{"compound": "TlMgAuSe2", "space_group": "No. 13", "method": "r²SCAN+rVV10", "EFG Vzz (Se) [×10²¹ V/m²]": 19.3, "EFG asymmetry (Se)": 0.25}
{"compound": "LaNi3PdB", "space_group": "P6/mmm", "method": "r2SCAN", "interband part of Im ε(ω) at a photon energy of 0.5 eV": 51, "interband part of Im ε(ω) at a photon energy of 0.75 eV": 39, "interband part of Im ε(ω) at a photon energy of 1 eV": 39, "interband part of Im ε(ω) at a photon energy of 1.25 eV": 36, "interband part of Im ε(ω) at a photon energy of 1.5 eV": 22, "interband part of Im ε(ω) at a photon energy of 2 eV": 23}
{"compound": "HfTa2B6", "space_group": "No. 191", "method": "r2SCAN", "B0 [GPa]": 296}
{"compound": "LiErSeS", "space_group": "No. 160", "method": "r2SCAN", "remark": "4f levels left out", "energy above hull (E_hull) [meV per atom]": 6, "density ρ [g/cm³]": 5.57}
{"compound": "Sr2Zn6Ge3", "space_group": "No. 189", "method": "r2SCAN", "plasma energy [eV]": 2.94, "RMS Fermi velocity [×10⁵ m/s]": 5.94, "ρ0 × λ [×10⁻¹⁶ Ω m²]": 35.1, "minimum plasma energy ħω_p [eV]": 2.01, "ωp,max [eV]": 4.23, "resistivity–mean free path product along the best axis [×10⁻¹⁶ Ω m²]": 17.5}
{"compound": "C18H13NO", "space_group": "No. 15", "method": "r²SCAN+rVV10", "hole effective mass at 4 degrees from the crystallographic c direction [m_0]": 20}
{"compound": "Sc2TiNi9", "space_group": "No. 123", "method": "r2SCAN", "ratio of absorption cross-section to particle volume for a small sphere suspended in water at wavelengths of 400 to 700 nm [μm²/μm³]": 9.1, "ratio of absorption cross-section to particle volume for a small sphere suspended in water at wavelengths of 700 to 1350 nm [μm²/μm³]": 2.2}
{"compound": "palladium diselenide", "space_group": "No. 166", "method": "r²SCAN+rVV10", "average net Bader charge per Pd atom [e]": 0.30, "average net Bader charge per Se atom [e]": -0.15}
{"compound": "Mg16InAl12", "space_group": "No. 8", "method": "r2SCAN", "In 5s PDOS at EF (states/eV/In atom)": 0.14, "In 5p PDOS at EF (states/eV/In atom)": 0.37, "Al 3p PDOS at EF (states/eV/Al atom)": 0.30}
{"compound": "Ti2MoRh", "space_group": "No. 123", "method": "r2SCAN", "B0 [GPa]": 195}
{"compound": "ScZrAsP", "space_group": "No. 123", "method": "r2SCAN", "remark": "metallic, and in good metals electrons carry most of the heat", "B/G": 1.56, "P-wave velocity VP [km/s]": 6.47, "sound velocity vT (shear mode) [km/s]": 3.80, "Debye sound velocity vD [km/s]": 4.21, "Debye temperature [K]": 466, "amorphous limit of the lattice thermal conductivity [W/mK]": 1.1}
{"compound": "K2Au2P2Se6", "space_group": "No. 12", "measured": "band gap 1.93 eV (powder, 295 K, diffuse reflectance absorption edge)", "method": "HSE06", "calculated smallest direct band-gap energy Eg,dir [eV]": 1.88, "bandgap calculated with spin–orbit coupling (SOC) [eV]": 1.74, "calculated direct band gap with SOC [eV]": 1.86}
{"compound": "OsOBrCl", "space_group": "No. 44", "system": "Mössbauer signal from 189Os nuclei", "method": "r²SCAN+rVV10", "δ(Os) relative to the ¹⁸⁹Ir source [mm/s]": 0.81}
{"compound": "Cs2K4Mg2O5", "space_group": "C2/m", "method": "HSE06", "calculated smallest direct band-gap energy Eg,dir [eV]": 3.35, "bandgap calculated with spin–orbit coupling (SOC) [eV]": 3.32}
{"compound": "Ag2Zn(CO3)2", "space_group": "R-3", "method": "r2SCAN", "shortest C–O distance [Å]": 1.29, "shortest Zn–O distance [Å]": 2.09, "shortest Ag–O distance [Å]": 2.38}
{"compound": "ScMgCu4Sn2", "space_group": "No. 123", "method": "r2SCAN", "plasma energy [eV]": 4.70, "RMS Fermi velocity [×10⁵ m/s]": 7.26, "ρ0 × λ [×10⁻¹⁶ Ω m²]": 17.1, "minimum plasma energy ħω_p [eV]": 4.65, "ωp,max [eV]": 4.81, "resistivity–mean free path product along the best axis [×10⁻¹⁶ Ω m²]": 15.2}